DFT results

PtFe (Pm-3m)
functional: RPBE+SOC
remark: not the ground state
magnetic moment: 1.70 μB/atom
measured: PtFe (P4/mmm): saturation moment per atom 1.7 μB (magnetization)

EuRe₆Fe₆ intermetallic (Immm, orthorhombic)
functional: PBE+U
magnetic moment: 0.39 μB/atom

CsAgCoF4 (P21/c)
functional: PBE+U
magnetic moment: 0.43 μB/atom

Co₆Pd intermetallic (C2/m, monoclinic), -3% (100) biaxial strain, out-of-plane dimension fixed
functional: GGA-PBEsol
magnetic moment: 1.42 μB/atom

CoNiAl intermetallic (Cm, monoclinic), biaxially strained by +1% in the (001) plane
functional: GGA-PBE
magnetic moment: 0.25 μB/atom

VSi₃ (vanadium silicide) (Pm-3n, cubic)
functional: GGA-PBEsol
magnetic moment: 0.30 μB/atom

Bi₂FeAlO₆ (bismuth iron aluminum oxide) (R3, rhombohedral), +3% [0001] uniaxial strain
functional: GGA-PBE
magnetic moment: 0.50 μB/atom

Co₆PtNi intermetallic (P-6m2, hexagonal), +2% [11-20] uniaxial strain
functional: BLYP
magnetic moment: 1.36 μB/atom

Ca₂F₂Fe₂OS₂ (I4/mmm, tetragonal), lattice fixed to that of Sr₂Fe₂OS₂F₂
functional: vdW-DF-C09
magnetic moment: 0.84 μB/atom

SrZrNi₁₀ intermetallic (P6/mmm, hexagonal)
functional: GGA-PBE
magnetic moment: 0.24 μB/atom

Li₆MnV₂F₁₈ (lithium manganese vanadium fluoride) (P1, triclinic)
functional: r²SCAN
magnetic moment: 0.11 μB/atom

S₂Se₂VZr (P-3m1, trigonal), biaxially strained by +3% in the (0001) plane
functional: PBE+D3(BJ)
magnetic moment: 0.19 μB/atom

Hf₄CrN₅ (hafnium chromium nitride) (I4/m, tetragonal), biaxially strained by -2% in the (001) plane
functional: GGA-PBE
magnetic moment: 0.24 μB/atom

BaFeO₃ (barium iron oxide) (Pm-3m, cubic), +2.25% [001]/[110] shear strain
functional: HSE
magnetic moment: 0.80 μB/atom
measured: unstrained BaFeO3 (cubic perovskite, Pm-3m): saturation moment per atom 0.7 μB (powder, in a saturating field, magnetisation)

BaFe₂HfO₆ (barium iron hafnium oxide) (P4/mmm, tetragonal)
functional: GGA-PBEsol
magnetic moment: 0.41 μB/atom

cobalt aluminide (P2₁3, cubic)
functional: SCAN
magnetic moment: 0.23 μB/atom

MgCoO₃ (magnesium cobalt oxide) (Pm-3m, cubic)
functional: GGA-PBEsol
remark: doubtful
magnetic moment: 0.48 μB/atom

NaRuO₂ (sodium ruthenium oxide) (R-3m, rhombohedral), -4.5% [0001] uniaxial strain
functional: RPBE
magnetic moment: 0.25 μB/atom

VSe (Cmcm), at 8 GPa
functional: DFT-LDA
magnetic moment: 0.00 μB/atom

GdCo₉Si₄ (gadolinium cobalt silicide) (I4/mcm, tetragonal)
functional: PBE+U
magnetic moment: 0.14 μB/atom
measured: saturation moment per atom 0.3581 μB (polycrystal, 3 K, SQUID magnetometry)

γ-cobalt orthosilicate
functional: DFT-LDA
magnetic moment: 0.86 μB/atom

NiVN2Br2 (P-6m2)
functional: GGA-PBEsol
magnetic moment: 0.39 μB/atom

CaMnBi₂ intermetallic (P4/nmm, tetragonal)
functional: GGA-PBEsol
remark: not the ground state
magnetic moment: 0.90 μB/atom

MnHg₂Te₃ (manganese mercury telluride) (Cm, monoclinic)
functional: GGA-PBE
magnetic moment: 0.00 μB/atom